How well do first-principles methods describe Y5Sn3 (P63/mcm)?

Formation energy: calculated: GGA-PBEsol -0.825 eV/atom; vdW-DF3-opt2 -0.815 eV/atom; r²SCAN0 -0.916 eV/atom; r²SCAN -0.866 eV/atom; PET-OMATPES (a learned potential that was trained on r²SCAN), at its own relaxed structure and not DFT's -0.886 eV/atom; GGA-PBE -0.777 eV/atom; revPBE -0.754 eV/atom; vdW-DF2 -0.625 eV/atom; r²SCANh -0.889 eV/atom; vdW-DF-cx -0.833 eV/atom; BEEF-vdW -0.738 eV/atom; HSE -0.879 eV/atom; PBE0 -0.883 eV/atom; DFT-LDA -0.84 eV/atom | lab: -582.4 kJ/mol, or -0.7545 eV/atom (formation enthalpy, calorimetry)